First-principles data

monoclinic GaCuSSe (space group Cc, monoclinic) was studied in SevenNet-0 (machine-learned potential), where its mean atomic volume equals 20.8 Å³ per atom.
Measurements on AlPO4 (I-4) find a volume of 12.94 Å³/atom (diffraction). tetragonal AlPO4 (space group I-4, tetragonal) was studied in SevenNet-l3i5 (machine-learned potential), where its mean atomic volume equals 16.3 Å³ per atom.
monoclinic GeSiN2O (space group Cc, monoclinic) (-3% (010) biaxial strain) was studied in PET-OMAD-S (machine-learned potential), where its mean atomic volume equals 12.3 Å³ per atom.
CoFe3B2 (space group Fmm2) was studied in MACE-MPA-0 (machine-learned potential), where its mean atomic volume equals 8.9 Å³ per atom.
Experimentally, unstrained LaRh3B (Pm-3m) has a volume of 15.42 Å³/atom (diffraction). Within PBEsol, LaRh3B (space group Pm-3m) (+0.75% uniaxial strain along [001]) is found to have a mean atomic volume of 15.1 Å³ per atom.
monoclinic SbGa2PAs2 (space group Cm, monoclinic) was studied in PBEsol, where its mean atomic volume equals 23.8 Å³ per atom.
Within SevenNet-l3i5 (machine-learned potential), hexagonal intermetallic MoSn2 (space group P6_222, hexagonal) (+0.8% (0001) biaxial strain) (remark: doubtful: it relaxed to a cell whose proportions differ from the given one's by over 8%) is found to have a mean atomic volume of 20.3 Å³ per atom.
rhombohedral FeBiLaScO6 (space group R3, rhombohedral) (ε_[0001] = +0.75%, uniaxial) was studied in PBEsol (remark: not the ground state), where its mean atomic volume equals 12.8 Å³ per atom.
orthorhombic intermetallic Ru3Cu (space group Pmm2, orthorhombic) was studied in r2SCAN, where its mean atomic volume equals 13.2 Å³ per atom.
Within PBE, monoclinic ordered GeS0.5Te0.5 (space group Cm, monoclinic) (-1% (100) biaxial strain) is found to have a mean atomic volume of 25.0 Å³ per atom.
trigonal VSSe (space group P3m1, trigonal) (-0.8% (0001) biaxial strain) was studied in PBE+D3(BJ), where its mean atomic volume equals 17.2 Å³ per atom.
Experimentally, unstrained Ga2Cu (P4/mmm) has a volume of 15.59 Å³/atom (diffraction). Within LDA, θ-Ga2Cu (ε_[110] = +0.5%, uniaxial) is found to have a mean atomic volume of 14.7 Å³ per atom.
Within PBEsol, orthorhombic vanadium titanium silicide VTiSi4 (space group Amm2, orthorhombic) is found to have a mean atomic volume of 13.4 Å³ per atom.
In experiments on AlN (P63mc), the volume is 10.43 Å³/atom (diffraction). Within PET-OMat-S+D3(BJ) (machine-learned potential), AlN (space group F-43m) is found to have a mean atomic volume of 10.4 Å³ per atom.
tetragonal intermetallic Tc2Al (space group I4/mmm, tetragonal) (ε_[001] = -0.75%, uniaxial) was studied in optB88-vdW, where its mean atomic volume equals 14.3 Å³ per atom.
Measurements on InAgO2 (R-3m) find a volume of 14.63 Å³/atom (diffraction). delafossite InAgO2 was studied in vdW-DF-cx, where its mean atomic volume equals 15.1 Å³ per atom.
SnGeSi4O12 (space group C2) (-0.8% biaxial strain in the (001) plane) was studied in rigid-ion Morse (force field), where its mean atomic volume equals 13.9 Å³ per atom.
Within MACE-MPA-0 (machine-learned potential), Zr4WC5 (space group R-3m) (-1.5% uniaxial strain along [0001]) is found to have a mean atomic volume of 12.5 Å³ per atom.
Experimentally, PbTiO3 (P4mm) has a volume of 12.63 Å³/atom (diffraction). Within LDA, cubic PbTiO3 (space group Pm-3m) is found to have a mean atomic volume of 11.7 Å³ per atom.
Experiment gives BN (F-43m) a volume of 5.91 Å³/atom (diffraction). hexagonal BN (space group P-6m2, hexagonal) was studied in vdW-DF-cx, where its mean atomic volume equals 8.6 Å³ per atom.
Within r2SCAN, RbAsF6 (space group R-3) (remark: doubtful: two programs disagree under PBEsol) is found to have a mean atomic volume of 15.0 Å³ per atom.
When Sb (Pm-3m) at ambient pressure is measured, the volume is 31.55 Å³/atom (diffraction). Sb (space group Pm-3m) (at 4 GPa) was studied in PBEsol, where its mean atomic volume equals 27.1 Å³ per atom.
Within PBE, rhombohedral magnesium indium aluminum oxide MgInAlO4 (space group R3m, rhombohedral) (under 6 GPa) is found to have a mean atomic volume of 11.3 Å³ per atom.
rhombohedral ordered MnSi0.25Ge0.75 (space group R3, rhombohedral) (-1.5% (11-20) biaxial strain) was studied in PBE, where its mean atomic volume equals 12.8 Å³ per atom.